Simulation summary

trigonal LaMg3N3 (lanthanum magnesium nitride) [P-31m] by HSE06 => theoretical least direct gap 2.70 eV
rock-salt MnO [Fm-3m] by HSE06 => theoretical least direct gap 3.61 eV, density 5.43 g/cm³ [lab value: density 5.45 g/cm³ (rocksalt)]
monoclinic CaMn2Cl6 (calcium manganese chloride) [C2/m] by r²SCAN+rVV10 => theoretical least direct gap 3.29 eV
SbP6Cl3 [P31m] by HSE06 => theoretical least direct gap 2.03 eV
CaZn2As2 [P-3m1] by HSE06 => theoretical least direct gap 1.23 eV, density 5.04 g/cm³ [lab value: density 5.06 g/cm³ (CaAl2Si2 type, X-ray density, X-ray diffraction)]
tetragonal PCl6I [P-421m] by HSE06 => theoretical least direct gap 3.34 eV
monoclinic TlLuTa2O8 (thallium lutetium tantalum oxide) [P2] by HSE06 => theoretical least direct gap 4.11 eV
orthorhombic LiLuO2 (lithium lutetium oxide) [Pnma] by r²SCAN => theoretical least direct gap 4.96 eV
Cs2PtAu2(CN)4 [C2/m] by r²SCANh => theoretical least direct gap 3.71 eV, theoretical band gap with spin-orbit coupling 3.46 eV, density 4.67 g/cm³, energy above competing phases 204 meV/atom
orthorhombic Li7N2F [Cmmm] by r²SCANh => theoretical least direct gap 3.58 eV, density 1.55 g/cm³
orthorhombic NaGaTi2O6 (sodium gallium titanium oxide) [Amm2], no spin by r²SCAN => theoretical least direct gap 3.32 eV
rhombohedral TlSrI3 (thallium strontium iodide) [R3c] by GGA-PBE => theoretical least direct gap 3.75 eV
AgI8Br [C2] by HSE06 => theoretical least direct gap 1.69 eV
elpasolite InKCs2F6 by PBE0 => theoretical least direct gap 8.69 eV, density 4.35 g/cm³, energy above competing phases -26 meV/atom
tetragonal Th6O6Te5Cl2 [I4mm] by HSE06 => theoretical least direct gap 0.75 eV
tetragonal CsNa2Pb2Cl7 (cesium sodium lead chloride) [I4/mmm] by HSE06 => theoretical least direct gap 3.16 eV
monoclinic Na2PtSe2 (sodium platinum selenide) [C2/m] by HSE06 => theoretical least direct gap 2.40 eV
rhombohedral NaU2O6 (sodium uranium oxide) [R3] by r²SCAN+U => theoretical least direct gap 1.57 eV
Ba2ThTiO6 [Fm-3m] by HSE06 => theoretical least direct gap 4.54 eV, density 7.03 g/cm³, energy above competing phases 96 meV/atom
triclinic Ta3Te2Cl5 [P-1] by HSE06 => theoretical least direct gap 0.47 eV
rhombohedral ZnLu3P3S [R3m] by HSE06 => theoretical least direct gap 1.66 eV
orthorhombic KNiF4 (potassium nickel fluoride) [Pbam] by HSE06 => theoretical least direct gap 2.90 eV
Sr2TiO4 [P21/c] by r²SCANh => theoretical least direct gap 5.78 eV, theoretical band gap with spin-orbit coupling 5.74 eV, density 4.42 g/cm³, energy above competing phases 38 meV/atom [lab value: Sr2TiO4 (I4/mmm): band gap 3.52 eV (powder, 295 K, diffuse reflectance), density 4.7 g/cm³]
rhombohedral RbF3 (rubidium fluoride) [R-3m] by HSE06 => theoretical least direct gap 4.27 eV
rock-salt LiCl [Fm-3m] by r²SCAN0 => theoretical least direct gap 9.12 eV, density 2.13 g/cm³, energy above competing phases -2072 meV/atom [lab value: band gap 9.4 eV, density 2.07 g/cm³ (theoretical density)]
KY2CuSe4 [Cmcm] by HSE06 => theoretical least direct gap 1.92 eV
cubic RbClO4 [F-43m] by HSE06 => theoretical least direct gap 7.16 eV
triclinic V2F9 (vanadium fluoride) [P1] by r²SCAN => theoretical least direct gap 0.12 eV
Sn2P2S6 [P-31c] by HSE06 => theoretical least direct gap 1.83 eV
Th3N4 [R-3m] by GGA-PBE => theoretical least direct gap 1.90 eV
orthorhombic Ca3B2N4 [Immm], no spin by r²SCAN => theoretical least direct gap 1.94 eV
rhombohedral AgCl (silver chloride) [R3m] by HSE06 => theoretical least direct gap 0.69 eV [lab value: AgCl (Fm-3m): smallest direct gap 5.1 eV (roughly, at an unstated temperature, from the absorption edge)]